Simulation summary

| formula | symmetry | theory | remark | highest phonon wavenumber at q = 0 (without LO–TO splitting) [cm^-1] | measured |
|---|---|---|---|---|---|
| beta-rhenium tetrachloride | - | r2SCAN+rVV10 | without LO-TO splitting | 392 | - |
| InVO4 | I41/amd | r²SCAN | without LO-TO splitting | 927 | InVO4 (Cmcm): highest zone-centre phonon = 918 cm⁻¹ (Raman) |
| FeO24P6Ta3 | R3, #146 | r2SCAN+U | without LO-TO splitting | 1299 | - |
| AlO3Ti | P1, #1 | r2SCAN+U | without LO-TO splitting | 731 | - |
| SrAgF4 | C2/m | r²SCAN | without LO-TO splitting | 425 | - |
| AgO3Ru | R-3, #148 | r²SCAN | without LO-TO splitting | 623 | - |
| aluminum fluoride | Pm-3m, #221 | r²SCAN | without LO-TO splitting | 666 | - |
| Mg2O8V3 | C2/m, #12 | r2SCAN+U | without LO-TO splitting | 723 | - |
| CNGS | P321, #150 | r²SCAN | without LO-TO splitting | 997 | - |
| BKLi2O3 | Pnma, #62 | r²SCAN | without LO-TO splitting | 1333 | - |
| CdGa4P4S | R3m, #160 | r²SCAN | without LO-TO splitting | 384 | - |
| Ba2Hf3Se8 | C2/m, #12 | r2SCAN+rVV10 | without LO-TO splitting | 215 | - |